Within PBE0, 2H-molybdenum(IV) selenide is found to have a calculated min. direct gap of 2.56 eV. In experiments on it, the smallest direct gap is 1.69 eV (2H, single crystal, 77 K, A exciton series limit, E perpendicular to c, exciton absorption series).

2MC-Sb5O7I was studied in r2SCANh, where its calculated min. direct gap equals 3.73 eV. When Sb5O7I (P21/c) is measured, the optical gap is 3.3 eV (2MC, single crystal, 298 K, optical absorption edge).

Within vdW-DF3-opt2, L12 scandium trialuminide (space group Pm-3m) is found to have a shear modulus (isotropic average) of 71.2 GPa, a Young's modulus of a randomly oriented polycrystal of 169 GPa, an isotropic Poisson's ratio of 0.184, an elastic modulus C11 of 185 GPa, an elastic modulus C12 of 40.9 GPa and an elastic modulus C13 of 40.9 GPa. Experiment gives ScAl3 (Pm-3m) a shear modulus of 68.4 GPa (polycrystal, ultrasonic pulse echo), a Young's modulus of 164.2 GPa (polycrystal, ultrasonic pulse echo) and a Poisson's ratio of 0.22 (L1_2, 298 K).

Within optB86b-vdW, Magnéli phase V5O9 is found to have an atomic volume of 10 Å³ per atom. Measurements on it find a volume of 10.00 Å³/atom (diffraction).

Within optB88-vdW, BeAl6O10 (beryllium hexaaluminate) (space group P2_1/c) is found to have a heat of formation of -3.3 eV/atom. As measured, BeAl6O10 (phase not stated) has a formation enthalpy of -1342.6 kcal/mol (298 K).

bcc columbium was studied in DFT (PBEsol), where its magnetization M equals 0.0 μB per atom.

orthorhombic perovskite silver metaniobate (space group Pbcm) was studied in AM05, where its unit-cell edge length a equals 5.543 Å, its lattice parameter b equals 5.622 Å and its c-axis lattice parameter equals 15.508 Å. In experiments on it, a = 5.547, b = 5.604, c = 15.642 Å (polycrystal, 295 K, on the paper's own axes).

GdPt (space group Pnma) was studied in BLYP, where its atomic volume equals 24 Å³ per atom. Experiment gives GdPt (Pnma) a volume of 22.25 Å³/atom (diffraction).

Within revPBE+D3, cubic scandium(III) fluoride is found to have a heat of formation of -3.9 eV/atom. In the lab, it shows a formation enthalpy of -389.4 kcal/mol, or -4.222 eV/atom (298 K).

B1 strontium monotelluride was studied in DFT (PBE), where its unit-cell edge length a equals 6.721 Å. In experiments on it, a = 6.66 Å (NaCl type, 298 K).

Within DFT (PBEsol), CsCl-type YMg is found to have an atomic volume of 27 Å³ per atom. In experiments on YMg (Pm-3m), the volume is 27.20 Å³/atom (diffraction).

SrCd2Sb2 (space group P-3m1) was studied in vdW-DF3-opt2, where its unit-cell edge length a equals 4.741 Å and its c-axis lattice parameter equals 7.769 Å. In the lab, it shows a = 4.709, c = 7.822 Å (diffraction).